Simulation summary

Q: What does LAK give for MgAl2O4 spinel (Fd-3m) (-1% uniaxial strain along [001])?
A: The effective mass of electrons is 0.39 m₀.

Task: estimate the r²SCAN result for InTe (indium monotelluride) (Fm-3m, No. 225) (remark: without LO-TO splitting).
Answer: maximum zone-center phonon frequency (no LO-TO splitting) 82 cm⁻¹

Task: estimate the PBE0@PBE result for antifluorite disodium oxide (at 7.5 GPa).
Answer: calculated VBM–CBM gap 4.75 eV

Q: What does r²SCAN give for PtRuTa2 (I4/mmm, No. 139) (remark: without LO-TO splitting)?
A: The maximum zone-center phonon frequency (no LO-TO splitting) is 208 cm⁻¹.

Task: estimate the r²SCAN result for Al2RhRu (P4/mmm, No. 123) (1 + 1 superlattice).
Answer: enthalpy of formation -0.98 eV atom⁻¹

Q: What does GGA-PBEsol give for AuInPd2Sn2 (P-3m1, No. 164)?
A: The a is 4.584 Å, the lattice parameter c is 6.387 Å, the crystallographic density Dx is 10.89 g/cc and the average nearest-neighbour interatomic distance is 2.791 Å.

Task: estimate the GGA-PBE result for B2 MgLa (Pm-3m) (+2% uniaxial strain along [001], other dimensions held).
Answer: near-Fermi-level density of states (DOS, window half-width ≈ 0.2 eV) 1.014 states/eV per atom, Fermi-surface average of vF 3.547 10⁵ m/s, strain-induced change in total energy 2.356 meV per atom and σ_uniaxial (tensile > 0) 1.039 GPa

Q: What does GGA-PBEsol give for BeCdZnTe3 (P3m1)?
A: The effective mass of electrons is 0.11 m₀.

Task: estimate the MACE-MPA-0 (machine-learned potential) result for CoCu2Ti (P4mm, No. 99).
Answer: shear modulus (VRH average) 39.28 GPa, VRH Young's modulus 108.8 GPa, elastic constant C11 176.3 GPa, elastic constant C12 164.9 GPa, elastic constant C13 127.1 GPa and elastic constant C33 235.7 GPa

Task: estimate the rSCAN result for Al5NbTaTi (P4/mmm, No. 123).
Answer: near-Fermi-level density of states (DOS, window half-width ≈ 0.2 eV) 0.309 states/eV per atom

Task: estimate the HSE06@PBE result for BN (F-43m) (-3% biaxial strain in the (110) plane).
Answer: calculated Eg (direct) 10.32 eV
In experiments on BN (hexagonal layered, P63/mmc), the smallest direct gap is 6.36 eV (film, 300 K, photocurrent excitation spectroscopy).

Q: What does AM05 give for NaCl-type cadmium selenide?
A: The cell volume per atom is 22.6 Å^3/atom.
As measured, CdSe (P63mc) has a volume of 28.05 Å³/atom (diffraction).

Q: What does WC give for bcc molybdenum (at 7.5 GPa)?
A: The near-Fermi-level density of states (DOS, window half-width ≈ 0.2 eV) is 0.616 states/eV per atom, the Fermi-surface average of vF is 8.172 10⁵ m/s, the direction-averaged ωp is 9.142 eV and the mean ρ0 × λ over crystal directions is 5.625 10⁻¹⁶ Ω m².
In experiments on Mo (Im-3m), the product of resistivity and mean free path is 7.7 10⁻¹⁶ Ω m² (film, 295 K, by Fuchs' model, Fuchs-Sondheimer fit of resistivity against thickness). In experiments on Mo (Im-3m) at ambient pressure, the plasma energy is 7.5 eV.

Task: estimate the r²SCAN result for body-centered cubic vanadium.
Answer: bulk modulus B0 194 GPa
Experimentally, V (Im-3m) has a bulk modulus of 156 GPa (polycrystal, 298 K).

Q: What does GGA-PBE give for Ge4TiW (P4/mmm, No. 123)?
A: The near-Fermi-level density of states (DOS, window half-width ≈ 0.2 eV) is 0.375 states/eV per atom.

Q: What does GGA-PBE give for Be4S3Te (P-43m, No. 215) (remark: doubtful: it includes the strain energy of another functional's geometry)?
A: The BeTe–BeS mixing energy (F-43m endmembers as reference) is 76.63 meV per atom.